Crystal & Symmetry & Case & Functional & Remark & Result & measured \\
\hline
Mn$_{2}$VPO$_{7}$ & Cm, no. 8 & neutral vanadium self-interstitial, supercell size: 33 atoms & HSE06 hybrid DFT & - & calculated largest eigenvalue gap in the neighborhood of the Fermi level 2.214 eV; calculated energy of the lowest unoccupied state relative to the highest occupied state 2.214 eV; net μ$_{spin}$ per cell 35 μB; highest spin magnetic moment among all atomic sites 4.375 μB & - \\
CoPSe & P21/c & - & TASK & - & calculated largest eigenvalue gap in the neighborhood of the Fermi level 0.302 eV; calculated energy of the lowest unoccupied state relative to the highest occupied state 0.302 eV & - \\
ordered In$_{0.75}$Ga$_{0.125}$Al$_{0.125}$N & Pm, no. 6 & neutral N vacancy (site 6 of 8), supercell size: 32 atoms & r2SCAN meta-GGA & - & calculated largest eigenvalue gap in the neighborhood of the Fermi level 1.079 eV; calculated energy of the lowest unoccupied state relative to the highest occupied state 0.000 eV & - \\
ordered Mg$_{0.5}$Zn$_{1.5}$SnO$_{4}$ & C2/m, no. 12 & neutral O vacancy (next to 1 Mg, 2 Sn and 1 Zn), supercell size: 28 atoms & mBEEF & - & calculated largest eigenvalue gap in the neighborhood of the Fermi level 1.452 eV; calculated energy of the lowest unoccupied state relative to the highest occupied state 1.452 eV & - \\
Sr6TiO8 & Fm-3m & - & GW (G0W0 from PBEsol) & - & calculated largest eigenvalue gap in the neighborhood of the Fermi level 4.686 eV; calculated energy of the lowest unoccupied state relative to the highest occupied state 4.686 eV & - \\
rinneite K$_{3}$NaFeCl$_{6}$ & - & - & HSE06 hybrid DFT & doubtful: the cell's symmetry or starting geometry may have kept it from a lower structure & calculated largest eigenvalue gap in the neighborhood of the Fermi level 3.730 eV; calculated energy of the lowest unoccupied state relative to the highest occupied state 3.730 eV & - \\
ordered SnGe$_{1.5}$Si$_{0.5}$N$_{4}$ & Imm2, no. 44 & neutral Si-on-Ge antisite (4-fold site), supercell size: 28 atoms & BEEF-vdW & - & calculated largest eigenvalue gap in the neighborhood of the Fermi level 1.068 eV; calculated energy of the lowest unoccupied state relative to the highest occupied state 1.068 eV & - \\
Al2CO & R-3m & - & DFT-LDA & - & calculated largest eigenvalue gap in the neighborhood of the Fermi level 0.690 eV; calculated energy of the lowest unoccupied state relative to the highest occupied state 0.690 eV & - \\
CsCdBiBr$_{6}$ & P312, no. 149 & - & HSE06 hybrid DFT & - & calculated largest eigenvalue gap in the neighborhood of the Fermi level 4.399 eV; calculated energy of the lowest unoccupied state relative to the highest occupied state 4.399 eV & - \\
Cs2MgCdP2 & P-4m2 & In substituting for Cd, 1 in 8 & DFT (PBEsol) & - & calculated largest eigenvalue gap in the neighborhood of the Fermi level 0.785 eV; calculated energy of the lowest unoccupied state relative to the highest occupied state 0.000 eV & - \\
Cs$_{2}$K$_{2}$HgAs$_{2}$ & R-3m, no. 166 & neutral Hg vacancy, supercell size: 28 atoms & r2SCAN meta-GGA & - & calculated largest eigenvalue gap in the neighborhood of the Fermi level 0.586 eV; calculated energy of the lowest unoccupied state relative to the highest occupied state 0.297 eV & - \\
GeAl$_{2}$O$_{4}$ & Ama2, no. 40 & - & DFT-LDA & - & calculated largest eigenvalue gap in the neighborhood of the Fermi level 4.073 eV; calculated energy of the lowest unoccupied state relative to the highest occupied state 4.073 eV & - \\
Zr$_{3}$Ni$_{4}$Sb$_{2}$As$_{2}$ & Fmm2, no. 42 & - & DD-PBE0 & - & calculated largest eigenvalue gap in the neighborhood of the Fermi level 0.701 eV; calculated energy of the lowest unoccupied state relative to the highest occupied state 0.701 eV & - \\
zinc metasilicate & Pnma, no. 62 & neutral Si vacancy, supercell size: 40 atoms & HSE06 hybrid DFT & doubtful: the cells may differ in a second way, such as a distortion that only some of them made, so their differences needn't come from the stated change & calculated largest eigenvalue gap in the neighborhood of the Fermi level 5.237 eV; calculated energy of the lowest unoccupied state relative to the highest occupied state 0.157 eV & - \\
MgCdZn$_{4}$S$_{6}$ & R3m, no. 160 & Cd-site Al, sublattice concentration 1/4 & HSE06 hybrid DFT & - & calculated largest eigenvalue gap in the neighborhood of the Fermi level 2.963 eV; calculated energy of the lowest unoccupied state relative to the highest occupied state 0.000 eV & - \\
H$_{4}$CoO$_{2}$Br$_{2}$ & C2/m, no. 12 & Br-site Se, sublattice concentration 1/6 & TM & doubtful & calculated largest eigenvalue gap in the neighborhood of the Fermi level 0.601 eV & - \\
ordered Ba$_{0.5}$Sr$_{0.5}$Al$_{2}$O$_{4}$ & P-31m, no. 162 & neutral Cu at an interstitial site, supercell size: 42 atoms & BEEF-vdW & - & calculated largest eigenvalue gap in the neighborhood of the Fermi level 3.057 eV; calculated energy of the lowest unoccupied state relative to the highest occupied state 0.000 eV & - \\
MgHfTi$_{2}$O$_{7}$ & C2, no. 5 & neutral Hf-on-Ti antisite, supercell size: 33 atoms & DD-RSH-CAM & - & calculated largest eigenvalue gap in the neighborhood of the Fermi level 7.237 eV; calculated energy of the lowest unoccupied state relative to the highest occupied state 7.237 eV & - \\
K$_{2}$InBiBr$_{6}$ & R3, no. 146 & Bi-site As, sublattice concentration 1/4 & DFT-LDA & - & calculated largest eigenvalue gap in the neighborhood of the Fermi level 1.458 eV; calculated energy of the lowest unoccupied state relative to the highest occupied state 1.458 eV & - \\
Mg$_{2}$Al$_{2}$Se$_{3}$Te$_{2}$ & P-3m1, no. 164 & neutral Se vacancy (4-fold site), supercell size: 36 atoms & LMBJ & - & calculated largest eigenvalue gap in the neighborhood of the Fermi level 1.973 eV; calculated energy of the lowest unoccupied state relative to the highest occupied state 1.973 eV & - \\
ordered Mg$_{0.4}$Cd$_{0.2}$Zn$_{0.4}$O & I-4m2, no. 119 & - & r2SCAN meta-GGA & - & calculated largest eigenvalue gap in the neighborhood of the Fermi level 1.562 eV; calculated energy of the lowest unoccupied state relative to the highest occupied state 1.562 eV & - \\
RbLiCdS$_{2}$ & I-4m2, no. 119 & - & DD-RSH-CAM & - & calculated largest eigenvalue gap in the neighborhood of the Fermi level 3.911 eV; calculated energy of the lowest unoccupied state relative to the highest occupied state 3.911 eV & - \\
Ag6SiSO8 & I41/amd & Nb substituting for Ag (5-fold site), 1 in 12 & HSE06 hybrid DFT & doubtful: the moment doesn't fit the electron count, so bands are partly filled on this k-mesh & calculated largest eigenvalue gap in the neighborhood of the Fermi level 0.240 eV; calculated energy of the lowest unoccupied state relative to the highest occupied state 0.000 eV; net μ$_{spin}$ per cell 0.750 μB; highest spin magnetic moment among all atomic sites 0.424 μB & - \\
gadolinium orthoaluminate perovskite & Pnma, no. 62 & Al-site Cd, Cd doping level: 12.5% & HSE06 hybrid DFT & - & calculated largest eigenvalue gap in the neighborhood of the Fermi level 5.896 eV; calculated energy of the lowest unoccupied state relative to the highest occupied state 0.548 eV; net μ$_{spin}$ per cell 57 μB; highest spin magnetic moment among all atomic sites 6.936 μB & undoped GdAlO3 (Pnma): optical gap = 7.08 eV (host exciton energy) \\
Ba$_{2}$BiTaO$_{6}$ & R-3, no. 148 & Ta-site Y, sublattice concentration 1/4 & DFT (PBEsol) & - & calculated largest eigenvalue gap in the neighborhood of the Fermi level 1.949 eV; calculated energy of the lowest unoccupied state relative to the highest occupied state 0.000 eV & Ba2BiTaO6 (R-3): band gap = 3.2 eV (film, 40 nm, optical absorption) \\
ScGaAlN$_{3}$ & Cmc2$_{1}$, no. 36 & Sc-site Mg, sublattice concentration 1/4 & HSE06 hybrid DFT & - & calculated largest eigenvalue gap in the neighborhood of the Fermi level 3.044 eV; calculated energy of the lowest unoccupied state relative to the highest occupied state 0.863 eV; net μ$_{spin}$ per cell 1 μB; highest spin magnetic moment among all atomic sites 0.603 μB & - \\
ordered MgSn$_{0.5}$Ge$_{0.5}$N$_{2}$ & Pmn2$_{1}$, no. 31 & Sn-site In, sublattice concentration 1/4 & DFT (PBEsol) & - & calculated largest eigenvalue gap in the neighborhood of the Fermi level 1.417 eV; calculated energy of the lowest unoccupied state relative to the highest occupied state 0.000 eV & - \\
NbVCo$_{2}$Ge$_{2}$ & Pm, no. 6 & - & HSE06 hybrid DFT & - & calculated largest eigenvalue gap in the neighborhood of the Fermi level 1.526 eV; calculated energy of the lowest unoccupied state relative to the highest occupied state 1.526 eV & - \\
MgBi2Te4 & R-3m & - & mBEEF & - & calculated largest eigenvalue gap in the neighborhood of the Fermi level 0.909 eV; calculated energy of the lowest unoccupied state relative to the highest occupied state 0.909 eV & - \\
Bi$_{2}$OS$_{2}$ & Ibam, no. 72 & - & DD-PBE0 & - & calculated largest eigenvalue gap in the neighborhood of the Fermi level 2.059 eV; calculated energy of the lowest unoccupied state relative to the highest occupied state 2.059 eV & Bi2OS2 (tetragonal layered, CeOBiS2 type, P4/nmm): band gap = 0.99 eV (powder, diffuse reflectance) \\
ScMnF5 & C2/c & Sb substituting for Mn, 1 in 4 & DD-RSH-CAM & - & calculated largest eigenvalue gap in the neighborhood of the Fermi level 4.312 eV; calculated energy of the lowest unoccupied state relative to the highest occupied state 4.312 eV; net μ$_{spin}$ per cell 16 μB; highest spin magnetic moment among all atomic sites 4.499 μB & - \\
anti-K2NiF4-type K$_{4}$OBr$_{2}$ & - & - & HSE06 hybrid DFT & - & calculated largest eigenvalue gap in the neighborhood of the Fermi level 2.191 eV; calculated energy of the lowest unoccupied state relative to the highest occupied state 2.191 eV & - \\